Computed values

We ran PBEsol+D3(BJ) on Rb2GeClBr3 [Immm] and found that its bulk modulus is 23 GPa.
We ran rVV10 on Sc2SbAsS6 [Pm] and found that its bulk modulus is 38 GPa.
When Ti3WRu4 [R-3m] is calculated with SevenNet-0 (machine-learned potential), the bulk modulus is 230 GPa.
We ran r2SCAN on Ni2SnO4 [Fd-3m] and found that its bulk modulus is 188 GPa.
We ran PET-OMat-S (machine-learned potential) on La2PdCu [Amm2] and found that its bulk modulus is 55 GPa.
When Ag2PbMnCl6 [R-3] is calculated with HSE06, the bulk modulus is 33 GPa.
When Mg3Y2Au2 [Cmmm] is calculated with PET-OMat-S (machine-learned potential), the bulk modulus is 51 GPa.
When Ca3SbBr3 [Pm-3m] is calculated with SevenNet-0 (machine-learned potential), the bulk modulus is 34 GPa.
When CoPt4Ni [P4/mmm] is calculated with r2SCAN, the bulk modulus is 242 GPa.
When CaFeC [P4/nmm] is calculated with PBEsol, the bulk modulus is 68 GPa.
We ran PBEsol on CsF2 [I4/mmm] and found that its bulk modulus is 23 GPa.
When Sc3In2Se6 [C2/m] is calculated with SevenNet-0 (machine-learned potential), the bulk modulus is 29 GPa.
We ran MACE-MPA-0 (machine-learned potential) on K6O2Se [P-31m] and found that its bulk modulus is 14 GPa.
We ran PBEsol on Ti2NbRu3 [P4/mmm] and found that its bulk modulus is 242 GPa.
When Ni5PdGe3 [Amm2] is calculated with MACE-MPA-0 (machine-learned potential), the bulk modulus is 161 GPa.
When NbVAu [Cmmm] is calculated with HSE12, the bulk modulus is 194 GPa.
When Sc3CuAl2 [P4/mmm] is calculated with r2SCAN, the bulk modulus is 86 GPa.
We ran PET-OMat-S (machine-learned potential) on BaRh2In [P63/mmc] and found that its bulk modulus is 58 GPa.
When MnFe4Ni5 [P4/m] is calculated with MACE-MPA-0 (machine-learned potential), the bulk modulus is 170 GPa.
When SrCa2PdAl3Ge2 [Amm2] is calculated with PBEsol, the bulk modulus is 67 GPa.
We ran PET-OMat-S (machine-learned potential) on WHfTiS6 [P312] and found that its bulk modulus is 105 GPa.
When OsRuRh8 [P2/m] is calculated with PBEsol, the bulk modulus is 312 GPa.
When MgLa2Y [I-4m2] is calculated with PBEsol, the bulk modulus is 34 GPa.
We ran MACE-MPA-0 (machine-learned potential) on La4HfTi2O12 [R-3] and found that its bulk modulus is 155 GPa.
When Be2SnSiAs4 [I-4] is calculated with r2SCAN, the bulk modulus is 75 GPa.
When KNaCuS2 [Cmc2_1] is calculated with PET-OMAD-S (machine-learned potential), the bulk modulus is 36 GPa.
When Mg4BC [P3m1] is calculated with r2SCAN, the bulk modulus is 78 GPa.
We ran LDA on θ-TaN [P-6m2] and found that its bulk modulus is 389 GPa. In the lab, it shows a bulk modulus of 369 GPa (powder, synchrotron XRD in a diamond anvil cell to 41 GPa).
We ran PBEsol on CdInGaGeN4 [I-4] and found that its bulk modulus is 160 GPa.
We ran HSE06 on TaNbO5 [Cm] and found that its bulk modulus is 70 GPa.
We ran PBEsol on La5Ga4Al [P4/mmm] and found that its bulk modulus is 58 GPa.
We ran PBEsol on NbW3Mo6 [P2_1/m] and found that its bulk modulus is 282 GPa.